optB88-vdW gives Y2ScAl6 [P6/mmm] an electronic DOS in a window of about ±0.2 eV centered on the Fermi energy of 0.391 states/eV per atom.
optPBE-vdW gives GaN₄PZn₂ [I4̄] ((001)-plane biaxial strain: +3%) a cell volume per atom of 11.3 Å³/atom.
PET-MAD-S 1.6 (machine-learned potential) gives GeSi7C2 [R3m] (-1% biaxial strain in the (0001) plane) a min. optical phonon freq. at Γ (imag. as negative) of 81.70 cm⁻¹.
PBEsol predicts that CuAl2-type NiTa₂ [I4/mcm] ((100)-plane biaxial strain: +2%) has a cell volume per atom of 15.5 Å³/atom. When unstrained NiTa2 (I4/mcm) is measured, the volume is 15.55 Å³/atom (diffraction).